- monoclinic ZnHg3Mg2Te6 in Cm, No. 8: DFT-LDA calculated band gap 0.4 eV
- SnGe2SSe2 in P3m1, (11-20) surface, 4.0 Å film: HSE03 calculated band gap 1.4 eV
- monoclinic Hf2N2O (100) in C2/m, No. 12, 4.4 Å thick film: DFT (r2SCAN) calculated band gap 1.9 eV
- ferroelectric LN (11-20), 5.2 Å thick film: HSE06@PBE calculated band gap 5.4 eV; vs experimental value: bulk LiNbO3 (trigonal, R3c): band gap 4.0 eV
- cubic indium(III) nitride (110), 10.6 Å thick film: revTPSS calculated band gap 0.4 eV; vs experimental value: bulk InN (zincblende, F-43m): band gap 0.61 eV (direct)
- orthorhombic titanium orthosilicate (100) in Cmmm, No. 65, 9.4 Å thick film: HSEsol calculated band gap 2.1 eV
- theta-aluminium oxide (100), 11.6 Å thick film: HSE06@PBE calculated band gap 6.1 eV; vs experimental value: bulk Al2O3 (θ, C2/m): band gap 7.4 eV
- chalcopyrite MgSiN2 in I-42d, (110) surface, 4.9 Å film: HSE06@PBE calculated band gap 3.3 eV; vs experimental value: bulk MgSiN2 (wurtzite-type superstructure, orthorhombic, Pna21): band gap 5.6 eV (powder, X-ray absorption and emission spectroscopy)